1. YNiHgGe2 (space group I-4m2), (001) biaxial strain, ε = +2.25%: r2SCAN (remark: without LO-TO splitting) highest-frequency Γ mode without LO–TO splitting 272 1/cm
2. cubic BAs (space group F-43m): PET-OMat-S (machine-learned potential) (remark: without LO-TO splitting) highest-frequency Γ mode without LO–TO splitting 686 1/cm [measured: highest zone-centre phonon 697.7 cm⁻¹ (zinc blende, single crystal, Raman spectroscopy)]
3. CdHg2In3Sb3Se3 (space group Cm): MACE-MPA-0 (machine-learned potential) (remark: without LO-TO splitting) highest-frequency Γ mode without LO–TO splitting 183 1/cm
4. chalcopyrite cadmium tin diarsenide (space group I-42d): N12 (remark: without LO-TO splitting) highest-frequency Γ mode without LO–TO splitting 223 1/cm
5. TaCu2Al (space group P4/mmm), same cell size and shape as TaRh2Al: PBEsol (remark: without LO-TO splitting) highest-frequency Γ mode without LO–TO splitting 265 1/cm
6. CaScLi2Ga2 (space group P-3m1): BEEF-vdW (remark: doubtful: the pseudopotential, basis or grid may have caused an error; without LO-TO splitting) highest-frequency Γ mode without LO–TO splitting 424 1/cm
7. 2H-stannic sulfide: LDA (remark: doubtful: it relaxed to a cell whose proportions differ from the given one's by over 8%; without LO-TO splitting) highest-frequency Γ mode without LO–TO splitting 335 1/cm [measured: highest zone-centre phonon 339 cm⁻¹ (single crystal, room-temperature far-infrared reflectivity)]
8. CsAuPbTe2 (space group Cmme), same cell size and shape as CsAuCdTe2: PBEsol (remark: without LO-TO splitting) highest-frequency Γ mode without LO–TO splitting 196 1/cm
9. InAl3P2SbAs (space group Amm2), at 1.5 GPa: r2SCAN (remark: without LO-TO splitting) highest-frequency Γ mode without LO–TO splitting 400 1/cm
10. Ba2SrCl6 (space group P-62m), [1-100], [0001] shear strain component = +3%: PBEsol (remark: without LO-TO splitting) highest-frequency Γ mode without LO–TO splitting 228 1/cm
11. ordered Si0.1Ge0.9 (space group I-4m2), [110] axis strained uniaxially by +1.6%: r2SCAN (remark: without LO-TO splitting) highest-frequency Γ mode without LO–TO splitting 394 1/cm
12. LaYCu2Ga2 (space group P-3m1): PBEsol (remark: without LO-TO splitting) highest-frequency Γ mode without LO–TO splitting 204 1/cm
13. ordered Si0.5Ge0.5 (space group P63mc), (10-10) biaxial strain, ε = -0.5%: HSE06 (remark: without LO-TO splitting) highest-frequency Γ mode without LO–TO splitting 425 1/cm [measured: Si0.5Ge0.5 (diamond-type random alloy, Fd-3m): highest zone-centre phonon 490 cm⁻¹ (film, 300 K, Raman scattering)]
14. CsCl-type KH (space group Pm-3m), +2.4% biaxial strain in the (001) plane, other dimensions held: LDA (remark: without LO-TO splitting) highest-frequency Γ mode without LO–TO splitting 445 1/cm
15. LuPd (space group Cmcm), same cell size and shape as YPd: HSE06 (remark: without LO-TO splitting) highest-frequency Γ mode without LO–TO splitting 128 1/cm
16. ordered ZnS0.5Se0.5 (space group P3m1), (0001) biaxial strain, ε = +1%: PBEsol (remark: without LO-TO splitting) highest-frequency Γ mode without LO–TO splitting 299 1/cm
17. ScHfMo4 (space group F-43m): PBEsol (remark: without LO-TO splitting) highest-frequency Γ mode without LO–TO splitting 332 1/cm
18. Rb3LaBr6 (space group R-3): SevenNet-0 (machine-learned potential) (remark: without LO-TO splitting) highest-frequency Γ mode without LO–TO splitting 147 1/cm
19. indium monophosphide (space group P42/mnm): PET-OMAD-S (machine-learned potential) (remark: without LO-TO splitting) highest-frequency Γ mode without LO–TO splitting 338 1/cm [measured: InP (zincblende, F-43m): highest zone-centre phonon 308.2 cm⁻¹ (4.2 K, quoted from earlier work)]
20. CrB-type yttrium monosilicide (space group Cmcm), (100) biaxial strain, ε = +1.5%: HSE06 (remark: without LO-TO splitting) highest-frequency Γ mode without LO–TO splitting 328 1/cm
21. Al2CTe (space group I-42d): r2SCAN (remark: without LO-TO splitting) highest-frequency Γ mode without LO–TO splitting 717 1/cm
22. β-gallium monosulfide (space group P63/mmc), [1-100], [0001] shear strain component = +3.6%: HSE06+D3 (remark: without LO-TO splitting) highest-frequency Γ mode without LO–TO splitting 370 1/cm [measured: unstrained GaS (β, P63/mmc): highest zone-centre phonon 360.7 cm⁻¹ (293 K, A1g, Raman-active modes, Raman scattering)]
23. LaCuSn (space group P63mc), same cell size and shape as LaAuSn: PBEsol (remark: without LO-TO splitting) highest-frequency Γ mode without LO–TO splitting 143 1/cm
24. NbIrCo2 (space group P4/mmm), ε_biax = +1.6% in the (110) plane, all other strains zero: PBEsol (remark: without LO-TO splitting) highest-frequency Γ mode without LO–TO splitting 223 1/cm
25. lithium tetraselenophosphate (space group P-43m): HSE06 (remark: without LO-TO splitting) highest-frequency Γ mode without LO–TO splitting 479 1/cm
26. ordered AuBr0.5I0.5 (space group P-421m), at a pressure of 0.5 GPa: HSE06+D3(BJ) (remark: without LO-TO splitting) highest-frequency Γ mode without LO–TO splitting 242 1/cm
27. ordered Sc0.5Ga0.25Al0.25N (space group P4/mmm): PBEsol (remark: without LO-TO splitting) highest-frequency Γ mode without LO–TO splitting 723 1/cm
28. Mn2InGa (space group P4/mmm), on the lattice of Ti2InGa: PET-OMat-S (machine-learned potential) (remark: without LO-TO splitting) highest-frequency Γ mode without LO–TO splitting 163 1/cm
29. ordered BaLaIn0.5Ga1.5Al2 (space group I4mm): PBEsol (remark: without LO-TO splitting) highest-frequency Γ mode without LO–TO splitting 265 1/cm
30. Ge3C (space group C2/m): PET-OMAD-S (machine-learned potential) (remark: without LO-TO splitting) highest-frequency Γ mode without LO–TO splitting 632 1/cm
31. stannic selenide (space group I4/mcm): SevenNet-l3i5 (machine-learned potential) (remark: without LO-TO splitting) highest-frequency Γ mode without LO–TO splitting 253 1/cm
32. AuCoPd2As2 (space group P-4m2): PBEsol (remark: without LO-TO splitting) highest-frequency Γ mode without LO–TO splitting 235 1/cm